Simulation summary

[PBE] YCr6Ge5Si [Cmcm, no. 63]: net magnetic moment = 0.0 μB per atom
[LDA] Sc2InAlO6 [R3], -1% biaxial strain in the (0001) plane: mean electron effective mass = 0.47 electron masses
[PBEsol] Pb2GaVO6 [P4/mmm, no. 123], under an applied pressure of 8 GPa (remark: doubtful: the k-mesh, or the interpolation on it, may be too coarse): density of states within about 0.2 eV of the Fermi level = 0.072 states/eV per atom
[PBEsol] Pt5Te4 [P2_1/c, no. 14]: density of states within about 0.4 eV of the Fermi level = 0.365 states/eV per atom
[LAK] InGaO3 [R-3], -2.4% uniaxial strain along [1-100]: calculated band gap = 2.5 eV [experimental value: unstrained InGaO3 (β-Ga2O3 type, C2/m): band gap = 3.3 eV (approximate)]
[PBEsol] PbLaScO4 [I4mm, no. 107]: mean electron effective mass = 0.49 electron masses
[MACE-MPA-0 (machine-learned potential)] Nb6HgSn [Pm-3, no. 200]: volume = 19 Å³ per atom
[PBEsol] Li3AgF4 [R-3m, no. 166]: volume = 9 Å³ per atom
[PBEsol] Pt2Ge [P6_3/mmc, no. 194], under an applied pressure of 5 GPa: calculated band gap = 0.0 eV
[PBEsol] Al3Ti3C4 [P3m1, no. 156]: density = 3.725 g/cm³, mean distance to the nearest neighbour = 2.055 Å, lattice constant a = 3.094 Å, lattice constant c = 14.66 Å, mean distance from the Al site to its first shell of neighbours = 2.115 Å
[AM05] TiCrSb2 [P-3m1, no. 164] (remark: doubtful: it includes the strain energy of another functional's geometry): formation energy = -0.2 eV per atom
[SevenNet-0 (machine-learned potential)] V2CO [P-6m2, no. 187] (remark: doubtful: it relaxed to a cell whose proportions differ from the given one's by over 8%): elastic constant C11 = 118.1 GPa, elastic constant C12 = 288.1 GPa, elastic constant C13 = 143.4 GPa, elastic constant C33 = 434.6 GPa, elastic constant C44 = 2.10 GPa
[HSE06] bismuthinite (Bi2S3): calculated band gap = 2.0 eV [experimental value: band gap = 1.3 eV (orthorhombic)]
[PW91+SOC] blue gold (AuIn2): volume = 25 Å³ per atom [experimental value: volume = 22.91 Å³/atom (diffraction)]
[PBEsol] rutile TiO2 [P42/mnm]: volume = 10 Å³ per atom [experimental value: volume = 10.39 Å³/atom (300 K, diffraction)]
[PBE0@PBE] Ba2ZrSnO6 [Fm-3m, no. 225]: calculated band gap = 6.8 eV [experimental value: BaZr0.5Sn0.5O3 (alloy, Pm-3m): band gap = 4.2 eV (UV-vis diffuse reflectance at room temperature)]
[PBEsol] Os [P6_3/mmc, no. 194]: density of states within about 0.2 eV of the Fermi level = 0.591 states/eV per atom, mean Fermi velocity = 7.977 10⁵ m/s, melting point = 3333 K [experimental value: melting point = 3000 °C (uncertainty 100 C)]
[PBEsol] Li4PbO4 [Cmcm]: formation energy = -1.7 eV per atom
[PBE] VTa2NbN4 [P3m1, no. 156]: density of states within about 0.2 eV of the Fermi level = 0.362 states/eV per atom
[PBE] LiCoF4 [P21/c], +1% uniaxial strain along [010]: lattice constant a = 5.499 Å, lattice constant b = 4.783 Å, lattice constant c = 5.627 Å, density = 3.503 g/cm³, mean distance to the nearest neighbour = 1.925 Å, shortest distance from F to its first shell of neighbours = 1.839 Å [experimental value: LiCoF4 (P21/c): a = 5.447, c = 5.54 Å (Guinier X-ray powder diffraction, on the paper's own axes)]
[PET-MAD-S 1.6+D3(BJ) (machine-learned potential)] In3Ga2Sb5 [Cm, no. 8], +1.2% axial strain in the [100] direction: energy relative to the unstrained cell = 1.044 meV/atom, uniaxial stress, positive in tension = 0.876 GPa
[PBE] PbSi5C3Ge3 [P3m1, no. 156], +1.5% axial strain in the [1-100] direction: density of states within about 0.4 eV of the Fermi level = 0.101 states/eV per atom
[LDA] VS2 [Pa-3] (remark: doubtful: it includes the strain energy of another functional's geometry): formation energy = -0.8 eV per atom
[PBE+U] LiSr5V4O15 [R-3m, no. 166]: largest spin moment on one atom = 0.590 μB
[PBE] Sc2CoSiN4 [P-6m2, no. 187]: net magnetic moment = 0.1 μB per atom
[PBEsol] SnSi3CGe3 [Cm], +1% uniaxial strain along [100]: energy relative to the unstrained cell = 0.871 meV/atom, uniaxial stress, positive in tension = 1.476 GPa
[optB88-vdW] InGaSSe [R3m, no. 160]: formation energy = -0.6 eV per atom
[rVV10] Sn2SSe [Amm2], at 2 GPa: volume = 26 Å³ per atom
[PBEsol] GeSi3O8 [P321, no. 150], (0001) in-plane biaxial strain of +1%: energy relative to the unstrained cell = 0.413 meV/atom, mean in-plane stress, positive in tension = 0.594 GPa
[PBEsol] BiScAl2O6 [I-42m, no. 121]: density = 6.701 g/cm³, mean distance to the nearest neighbour = 1.965 Å, lattice constant a = 5.190 Å, lattice constant c = 7.432 Å, mean distance from the Bi site to its 20 nearest neighbours = 2.857 Å
[PET-OMat-S (machine-learned potential)] Ga5SbP4As2 [Cm, no. 8]: lowest optical phonon at the zone centre (negative if imaginary) = 38.19 cm⁻¹
[PBE+D3(BJ)] BiSbI6 [R3]: volume = 41 Å³ per atom